First-principles data

| formula | symmetry | case | observed | theory | remark | valence band maximum below the vacuum level [eV] |
|---|---|---|---|---|---|---|
| SnSiO4 | Pmn21 | (100) slab, 8.9 Å film | - | GGA-PBEsol | - | 6.4 |
| Cu2WS2Se2 | Cmm2 | nanosheet, 1 layer | - | optB88-vdW | doubtful | 5.7 |
| Zn2SSe | Pmc21 | (010) slab, 13.7 Å film | - | HSE06@PBE | - | 6.4 |
| InAl2P3 | I-4m2 | (100) slab, 7.9 Å film | - | optB88-vdW | - | 5.8 |
| CdZnO2 | P3m1 | (11-20) slab, 8.4 Å film | - | GGA-PBEsol | - | 5.8 |
| YZnPO | R-3m | (11-20) surface, 7.7 Å film | - | GGA-PBE | - | 4.0 |
| KYS2 | R-3m | (11-20) slab, 6.1 Å film | - | GGA-PBEsol | - | 4.3 |
| Al6P2As3Sb | Cm | (010) surface, 12.1 Å film | - | HSE06@PBE | - | 5.6 |
| Rh2O3(II)-type In2O3 | - | (010) slab, 5.6 Å film | In2O3 (Ia-3): ionisation energy 8.15 eV | GGA-PBEsol | - | 6.2 |
| orthorhombic GeS | Pnma | sheet, 1 layer | GeS (orthorhombic layered, Pnma): ionisation energy 5.74 eV (XPS) | rev-vdW-DF2 | - | 5.2 |
| Sb4S3Se3 | Pm | nanosheet, 1 layer | - | LDA | doubtful | 5.5 |
| InGaO3 | R3c | (11-20) slab, 7.9 Å film | - | GGA-PBEsol | - | 6.9 |
| InGaSe2 | - | nanosheet | - | r²SCAN | - | 6.1 |
| Li3Cl2I | I4/mmm | (100) slab, 7.8 Å film | - | LAK | - | 5.4 |
| alpha-CuInSe2 | - | (110) slab, 8.3 Å film | CuInSe2 (I-42d): ionisation energy 5.65 eV (single crystal, (011) face, photoelectron spectroscopy) | PBE+D4 | - | 5.0 |
| Ge | - | (001) slab, 7.2 Å film, hydrogen-capped | - | r²SCAN | - | 5.1 |
| C2Si | P3m1 | (11-20) slab, 8.8 Å film | - | GGA-PBE | - | 4.9 |
| α-MgH2 | - | (100) slab, 20.1 Å film | - | PBE+D4 | - | 6.3 |
| SnPS3 | R-3 | sheet, 1 layer | - | PBE0@PBE | - | 6.5 |
| Hg2ZnSeTe2 | Imm2 | (100) slab, 8.8 Å film | - | GGA-PBEsol | - | 5.1 |
| berndtite (SnS2) | P-3m1 | nanosheet, 2 layers | SnS2 (P-3m1): ionisation energy 6.44 eV (single crystal, 300 K, slight surface contamination, possible band bending, XPS) | PBE+D3(BJ) | - | 6.7 |
| GaP | - | (110) slab, 13.5 Å film | ionisation energy 6.01 eV ((110) face) | MS2 | - | 5.6 |
| MgS | - | (001)-oriented slab, about 10 Å thick, with Sr for the outermost Mg | - | GGA-PBE | - | 4.5 |
| Al2NP | P3m1 | (11-20) slab, 5.2 Å film | - | HSE06 | - | 5.9 |
| SnPb2Se2Te | Immm | (100) slab, 4.3 Å film | - | WC | - | 4.1 |
| CsGaSe3 | P21/c | (010) surface, 6.4 Å film | - | LDA | - | 4.5 |
| InBr | Cmcm | nanosheet, 1 layer | - | PBE0@PBE | - | 5.8 |
| TlAlBr4 | C2/m | sheet, 2 layers | - | rev-vdW-DF2 | - | 6.7 |
| W3S5Te | - | neutral W vacancy (next to 5 S and 1 Te) in a sheet, 27-atom cell | - | r²SCAN | doubtful | 5.0 |
| InAs | - | (110)-oriented slab, about 13 Å thick | - | GGA-PBE | - | 4.8 |
| PbSnO2 | P4mm | nanosheet, 2 layers | - | LDA | doubtful | 5.5 |
| WMo2S6 | Cm | nanosheet, 1 layer | - | HSE06@PBE | - | 6.0 |